DFT results

- molybdenum iron silicide Mo4Fe4Si7 (I4/mmm): DFT-r2SCAN net spin moment 0.0 μB/atom
- Ba2NF (R-3m): r2SCAN+rVV10 mass density 5.68 g/cm^3, energy relative to the most stable decomposition products -16 meV per atom, atomization energy per atom 4.56 eV per atom
- Er2Cu(SeO4)2(TeO3)2 (P-1): r2SCAN+U bulk modulus B_0 42 GPa
- Sr-Au compound SrAu2 (Imma): DFT-r2SCAN mass density 10.79 g/cm^3, atomization energy per atom 3.67 eV per atom, density of states at the Fermi energy 0.281 per eV per atom
- Mn4SiO4(TeO3)Cl2 (P21/m): r2SCAN+U+rVV10 mass density 4.22 g/cm^3, energy relative to the most stable decomposition products -2 meV per atom
- tantalum nickel antimonide TaNi9Sb2 (P4/mmm): the RPA on the volume (on r2SCAN's orbitals) equilibrium volume V_0 within the random phase approximation (RPA) 12.67 A^3/atom
- Cd3Te2Se (Cc): HSE06, with r2SCAN's spin-orbit correction calculated absorber band gap in the cell 1.20 eV
- Th-Co-Sn compound ThCo2Sn2 (P4/nmm), (111) face: DFT-r2SCAN γ_surf 1.2 J/m2
- K2SiP2 (Ibam): LAK net spin moment 0.0 μB/atom
- L12 MnNi3: derived from the RPA on the volume (on r2SCAN's orbitals) density (RPA) 8.33 g/cm^3
- tin sulfide Sn5S6 (P-1): DFT-r2SCAN volume 27 A^3/atom
- iron cobalt germanide Fe2Co2Ge (R-3m): DFT-r2SCAN formation enthalpy -0.1 eV per atom
- MnSiB (P2_1/m): DFT-r2SCAN bulk modulus B_0 211 GPa
- D019 Co3Pt (P6_3/mmc), (0001) face: DFT-r2SCAN γ_surf 2.1 J/m2
- calcium silver germanide Ca2AgGe2 (C2/m): the RPA on formation and cohesion (on r2SCAN's orbitals) atomisation energy per atom within the random phase approximation (RPA) 3.24 eV per atom, ACFDT-RPA formation energy -0.523 eV per atom
- ZnSnSbP (Cc), (10-1) face: r2SCAN+rVV10 γ_surf 0.7 J/m2
- Ta-W-Re compound Ta2WRe (Fm-3m), (111) face: DFT-r2SCAN γ_surf 3.7 J/m2
- Th-Hg-Sn compound ThHg2Sn (Fm-3m): DFT-r2SCAN volume 26 A^3/atom
- MoTeSe (P-3m1): DFT-HSE06 calculated direct gap E_g^dir 1.63 eV
- lithium copper iron oxide Li5Cu2Fe5O12 (C2): DFT-HSE06 calculated direct gap E_g^dir 2.84 eV
- Gd-Co-Ga compound GdCoGa5 (P4/mmm): DFT-r2SCAN modulus of elasticity in shear 63 GPa, elastic modulus (E) 154 GPa
- lead zirconium oxide PbZrO4 (P2/c), (100) face: DFT-r2SCAN γ_surf 1.4 J/m2
- potassium copper vanadium sulfide KCu2VS4 (Ama2): DFT-HSE06 calculated band gap E_g 2.1 eV
- strontium metaborate (Pbcn): DFT-r2SCAN modulus of elasticity in shear 39 GPa, elastic modulus (E) 100 GPa
- MnCuAl2 (I4/mmm), u: 5.9, double counting: fixed, bands: r2scan, kelvin: 600: r2SCAN+DMFT at 600 K with U = 5.9 eV and a fixed double counting, paramagnetic DMFT bandgap E_g in the PM phase 0.0 eV, largest dynamically screened local magnetic moment along a single axis in the paramagnetic phase (DMFT) 1.72 Bohr magnetons, maximum root-mean-square z component of the instantaneous local moment in DMFT 2.39 Bohr magnetons
- cerium zirconium fluoride CeZrF7 (P2_1): r2SCAN+rVV10 volume 17 A^3/atom; vs observed: volume 16.54 Å³/atom (diffraction)
- 4H-zinc sulfide: DFT-r2SCAN mass density 4.13 g/cm^3, energy relative to the most stable decomposition products -598 meV per atom, atomization energy per atom 3.19 eV per atom; vs observed: ZnS (phase not stated): density 4.09 g/cm³ (Irtran 2), cohesive energy 3.16 eV per atom
- GeI2Br2 (C2/c): r2SCAN+rVV10 net spin moment 0.0 μB/atom
- TeBr (C2/m): DFT-HSE06 calculated direct gap E_g^dir 1.56 eV
- Sr2CuCrO3S (P4/nmm): DFT-r2SCAN net spin moment 0.0 μB/atom
- MnTi3V2(PO4)6 (R3): r2SCAN+U calculated direct gap E_g^dir 0.85 eV
- manganese gallium oxide Mn3Ga2O8 (C2/m): DFT-r2SCAN modulus of elasticity in shear 72 GPa, elastic modulus (E) 189 GPa